Mo1 Nb1 Se4 (No. 8), neutral Se-on-Mo antisite defect (Se_Mo), periodic cell with 36 atoms by GFN1-xTB (tight binding) -> density of states within about 0.4 eV of the Fermi level 0.652 states/eV per atom
alpha-quartz GeO2 (P3221), (0001) surface, 9.5 Å film by SCAN -> electron affinity 4.57 eV
Bi1 K1 S2 (No. 166), (11-20) surface plane, film thickness 8.3 Å by DFT (r2SCAN) -> computed smallest direct gap 2.426 eV [expt.: bulk Bi1 K1 S2 (alloy, Fm-3m): band gap 1.23 eV (diffuse reflectance)]
Hg1 Se1 Te1 Zn1 (No. 156), neutral native Hg interstitial (Hg_i), 36-atom host supercell, chemical potentials taken from the elemental phases by DFT-PBEsol -> defect formation energy 1.41 eV
O4 Ta1 V1 (No. 65), (0 1 0) surface plane, film thickness 10.1 Å by PET-OMat-S (machine-learned potential) -> surface energy 0.58 J/m²
N1 W1 (No. 164), neutral interstitial H (H_i), periodic cell with 36 atoms by DFT-PBEsol -> largest shift of a host atom 0.085 Å
Cs1 H4 Rb3 (No. 221) by DFT-PBEsol -> mean electronic relative permittivity 3.042
Fe1 Pd1 (No. 166), (11-20) surface plane, film thickness 5.3 Å by DFT-PBE -> density of states within about 0.2 eV of the Fermi level 0.855 states/eV per atom, spin polarisation near the Fermi level -68.58 %, largest spin moment on one atom 3.114 μB
Al4 Sr1 (No. 139), (1 0 0) surface plane, film thickness 6.6 Å by DFT (r2SCAN) -> work function 3.92 eV [expt.: Al4 Sr1 (body-centred tetragonal, I4/mmm): work function 3.05 eV (film, (001) face, UPS secondary electron cutoff)]
O2 Sn1, (001) film, approx. thickness 8 Å, Hf instead of the outermost Sn by DFT (LDA) -> electron affinity 3.79 eV
Au2 S3 (No. 43), (0 1 0) surface plane, film thickness 10.8 Å by DFT-PBE -> ionization potential 5.19 eV
C2 Hg1 Pb1 Ti4 (No. 187) by DFT (r2SCAN) (remark: doubtful: it includes the strain energy of another functional's geometry) -> energy of formation -0.72 eV per atom
Mg1 O6 Zn5 (No. 8), neutral vacancy on the O sublattice (V_O) (site 5 of 6), periodic cell with 36 atoms by HSE06@PBE -> computed widest gap near the Fermi level 2.836 eV, computed gap between filled and empty levels 2.836 eV
C1 N2 Ti2 Zr1 (No. 139), substitutional vanadium impurity at the Ti site, 1 out of 10 by SevenNet-0 (machine-learned potential) -> substitution energy 1.66 eV
Al1 Ga3 N2 P2 (No. 8), neutral vacancy on the Al sublattice (V_Al), 32-atom host supercell, chemical potentials taken from the elemental phases by PET-OMat-S (machine-learned potential) -> defect formation energy 4.07 eV
Al1 Ga1 N2 (No. 156), substitutional Si impurity at the Al site (Si_Al) (site 3 of 3), 16.7% Si-doped by DFT (LDA) (remark: doubtful) -> net spin moment of the cell 0.147 μB, largest spin moment on one atom 0.137 μB
Al3 Ga1 N6 Sc2 (No. 8) by PET-MAD-S 1.6 (machine-learned potential) -> bulk modulus 177 GPa
tetragonal Fe2B (I4/mcm) by DFT (LDA) -> density of states within about 0.4 eV of the Fermi level 0.997 states/eV per atom, spin polarisation near the Fermi level -5.77 %, largest spin moment on one atom 1.595 μB [expt.: ordered moment 1.9 μB (tetragonal CuAl2-type, for Fe)]
HfTi3NbN5 (Imm2) by MACE-MPA-0 (machine-learned potential) -> bulk modulus 256 GPa
D019 NbCo3, substitutional vanadium impurity at the Nb site, 25% V-doped by WC -> net spin moment of the cell 0.001 μB, largest spin moment on one atom 0.000 μB
Hf2ZrSe6 (P-31m), sheet, 4 layers by DFT (LDA) -> electron affinity 5.44 eV
alpha-Ga2O3 (R-3c), (0001) surface, 4.5 Å film by BLYP -> electron affinity 3.59 eV [expt.: Ga2O3 (C2/m): electron affinity 4 eV (approximate)]
Ga1 In1 O3 (No. 194), substitutional Ge impurity at the Ga site (Ge_Ga), 1 out of 6 by PBE+D3 (remark: doubtful: it includes the strain energy of another functional's geometry) -> substitution energy 1.59 eV
Al1 Ga1 In2 O6 (No. 146), neutral vacancy on the In sublattice (V_In) (site 1 of 2), periodic cell with 40 atoms by AM05 -> computed widest gap near the Fermi level 1.708 eV, computed gap between filled and empty levels 0.000 eV